formula  symmetry  system  theory  remark  largest spin moment on one atom [μB]  measured
scheelite-type YVO4  I41/a  neutral V-on-Y antisite, 24-atom cell  r2SCANh  doubtful: differences from other cells or methods may come from unequal k-meshes, smearings or other settings  1.629  -
GdLa2O3  P-3m1  (10-10) surface, 9.2 Å film  PBEsol  doubtful: the result may have an error that comes from the set-up or the analysis  6.814  -
NaMgCuF6  P312  -  r²SCAN  -  1.228  -
CrLaS<sub>3</sub>  Pnma  -  r2SCAN+rVV10  -  2.880  -
Eu<sub>2</sub>H<sub>3</sub>Cl  P-3m1  -  PBEsol  -  6.638  -
LuSeO<sub>3</sub>F  P2<sub>1</sub>/m  substitutional H on the O site (3-fold site), substitution level 1/12  r2SCAN+D3(BJ)-ATM  doubtful: differences from other cells or methods may come from unequal k-meshes, smearings or other settings  0.178  -
L12 Pt<sub>3</sub>Cr  -  (311) face, film 4.7 angstroms in thickness  HSE06  doubtful: the result may have an error that comes from the set-up or the analysis  3.275  -
MnTl<sub>2</sub>SiSe<sub>4</sub>  I-42m  (100) face, film 11.9 angstroms in thickness  r2SCAN+rVV10  not the ground state  4.486  -
Fe<sub>2</sub>MgO<sub>4</sub>  P2/m  -  r²SCAN  doubtful: a label or description may not fit the structure that was computed  3.784  Fe2MgO4 (spinel, Fd-3m): ordered moment = 3.89 μB (for Fe, Fe3+ on tetrahedral A site, 14 mol% Mg on A sites, neutron diffraction)
perovskite TiYO<sub>3</sub>  Pnma  -  PBE0-1/3  doubtful: differences from other cells or methods may come from unequal k-meshes, smearings or other settings  0.747  ordered moment = 0.753 μB (for Ti, the component along the 7.6 Å axis, at 2 K, by neutron diffraction, on a powder)
FeTlRb<sub>2</sub>O<sub>4</sub>  I-4  -  HSE06  not the ground state  4.077  -
BeK<sub>2</sub>Rb<sub>2</sub>As<sub>2</sub>  -  (11-20) film, ~8 Å thick, indexed on the ordered crystal's axes, outermost Be replaced by Fe  PBEsol  -  3.056  -
γ-InSe  R3m  substitutional Ni on the In site (site 2 of 2), substitution level 1/14  LDA  -  0.660  -
MnCl2Br2  P-1  -  rVV10  -  2.716  -
SbFeO<sub>2</sub>F<sub>2</sub>  C2/c  -  AM05  -  3.971  -
Cu<sub>2</sub>Ag<sub>2</sub>TeO<sub>6</sub>  C2/m  (010) face, film 13.2 angstroms in thickness  HSEsol  not the ground state  0.741  -